Calculated properties

1. Ti6HfAl (space group P-6m2), -0.5% biaxial strain in the (0001) plane: r2SCAN lowest optical phonon at the zone centre (negative if imaginary) 77.06 cm⁻¹
2. Pt-Pd-Cu compound PtPd6Cu (space group Fm-3m, cubic): GAM formation energy 0.0 eV per atom
3. ordered In0.4Al0.6P0.8Sb0.2 (space group Cm, monoclinic): PBEsol mean electron effective mass 0.33 electron masses
4. Au-Cu compound Au7Cu (space group Fm-3m, cubic): MACE-MPA-0 (machine-learned potential) bulk modulus 133 GPa
5. RbZn4P2As (space group P4/mmm, tetragonal): r2SCAN+SOC formation energy -0.4 eV per atom
6. AlB2-type MnB2 (space group P6/mmm), +3.38% shear strain between [0001] and [11-20]: LDA net magnetic moment 0.0 μB per atom [lab value: unstrained MnB2 (AlB2 type, P6/mmm): saturation moment per atom 0.0633 μB]
7. CdTiTeO6 (space group P312): PBEsol formation energy -1.8 eV per atom
8. lithium strontium lead arsenide Li2SrPbAs2 (space group P-3m1, trigonal): SevenNet-l3i5 (machine-learned potential) bulk modulus 41 GPa
9. Sc8Zr2ZnHg (space group I4/mmm), +2% uniaxial strain along [110]: r2SCAN (remark: without LO-TO splitting) highest zone-center phonon frequency 220 cm⁻¹
10. Ta2NiIrPt2Zn2 (space group C222), +1.6% biaxial strain in the (001) plane: r2SCAN+rVV10 volume 15 Å³ per atom
11. SnGeSTe (space group Pm), +1% biaxial strain in the (100) plane: optB86b-vdW (remark: doubtful: so small a gap may close between the k-points) theoretical band gap 0.0 eV
12. BSi2P (space group I-42d), +2.4% uniaxial strain along [100]: LDA (remark: doubtful: the gap is so narrow that the bands may be crossed or inverted) theoretical band gap 0.1 eV
13. CaInP (space group P3m1): PBEsol hole mass (harmonic mean over directions) 0.264 m_e, shear modulus (Hill average) 27.88 GPa, Young's modulus (Hill average) 69.40 GPa, elastic constant C11 95.60 GPa, elastic constant C12 27.75 GPa
14. Y-Hf-Rh compound YHf2Rh3 (space group P4/mmm, tetragonal): PET-OMAD-S (machine-learned potential) volume 18 Å³ per atom
15. zinc hafnium nitride ZnHfN2 (space group I4_1/amd, tetragonal): PBEsol lowest optical phonon at the zone centre (negative if imaginary) -85.88 cm⁻¹, mean electronic relative permittivity 9.579, long-wavelength refractive index (mean over directions) 3.095
16. copper mercury lead selenide Cu2HgPbSe4 (space group I-42m, tetragonal): PET-OMat-S (machine-learned potential) (remark: without LO-TO splitting) highest zone-center phonon frequency 180 cm⁻¹
17. barium iridium rhodium phosphide BaIrRhP2 (space group I-4m2, tetragonal): PBEsol lowest optical phonon at the zone centre (negative if imaginary) 79.27 cm⁻¹, resistivity from phonons at 300 K (in the basal plane) 32.16 μΩ cm, resistivity from phonons at 300 K (along c) 34.56 μΩ cm, electron-phonon coupling constant λ 0.514, electrons' mean free path at 300 K 4.809 nm
18. La-Ni-Cu compound LaNiCu2 (space group R-3m, rhombohedral): SevenNet-0 (machine-learned potential) elastic constant C44 20.30 GPa, Poisson's ratio (Hill average) 0.361, longitudinal speed of sound in a polycrystal 4.061 km/s, transverse speed of sound in a polycrystal 1.893 km/s, elastic Debye temperature 241.4 K
19. Si2N2O (space group Cmc21), +4.5% biaxial strain in the (001) plane: PET-OMAD-S (machine-learned potential) volume 13 Å³ per atom [lab value: unstrained Si2N2O (Cmc21): volume 11.81 Å³/atom (diffraction)]
20. KInO2 (space group Pna21): r2SCAN (remark: without LO-TO splitting) highest zone-center phonon frequency 651 cm⁻¹
21. Pt-Cd compound Pt3Cd2 (space group P-3m1, trigonal): PET-MAD-S 1.6 (machine-learned potential) (remark: without LO-TO splitting) highest zone-center phonon frequency 187 cm⁻¹
22. Rh2CuAl5 (space group Pm): LDA (remark: doubtful: it includes the strain energy of another functional's geometry) formation energy -0.6 eV per atom
23. strontium gallium aluminum selenide SrGaAlSe4 (space group P4/nbm, tetragonal): r2SCAN lowest optical phonon at the zone centre (negative if imaginary) 50.43 cm⁻¹, mean electronic relative permittivity 5.375, long-wavelength refractive index (mean over directions) 2.318, birefringence (extraordinary less ordinary index) 0.245
24. lanthanum manganese niobium oxide LaMnNbO6 (space group P312, trigonal): r2SCAN formation energy -2.9 eV per atom
25. ordered Mg0.75Hg0.25S0.5Se0.25Te0.25 (space group Cm, monoclinic): PBEsol transverse speed of sound in a polycrystal 1.816 km/s, elastic Debye temperature 204.4 K
26. Ir-Ga compound Ir3Ga (space group I4/mcm, tetragonal): r2SCAN density 18.78 g/cm³, mean distance to the nearest neighbour 2.547 Å, lattice constant a 5.259 Å, lattice constant c 8.267 Å, mean distance from the Ga site to its 8 nearest neighbours 2.574 Å
27. ordered PtS1.75Te0.25 (space group R3m, rhombohedral), on the lattice of Mo4S7Te: optB88-vdW theoretical smallest direct gap 0.306 eV
28. ordered MgInI0.5Br1.5Cl (space group Fmmm, orthorhombic): PBEsol mean electron effective mass 0.29 electron masses
29. cesium barium cadmium oxide Cs2BaCd2O4 (space group C2/m, monoclinic): HSE06 (remark: without LO-TO splitting) highest zone-center phonon frequency 471 cm⁻¹
30. francium gold sulfide FrAu3S2 (space group C2/m, monoclinic): AK13 theoretical band gap 3.1 eV
31. silver thallium selenide AgTlSe2 (space group R-3m, rhombohedral): HSE06 volume 23 Å³ per atom [lab value: AgTlSe2 (P-31m): volume 28.01 Å³/atom (diffraction)]
32. ordered Mg0.25Cd0.75Te (space group P-4m2, tetragonal): HSE06 (remark: without LO-TO splitting) highest zone-center phonon frequency 266 cm⁻¹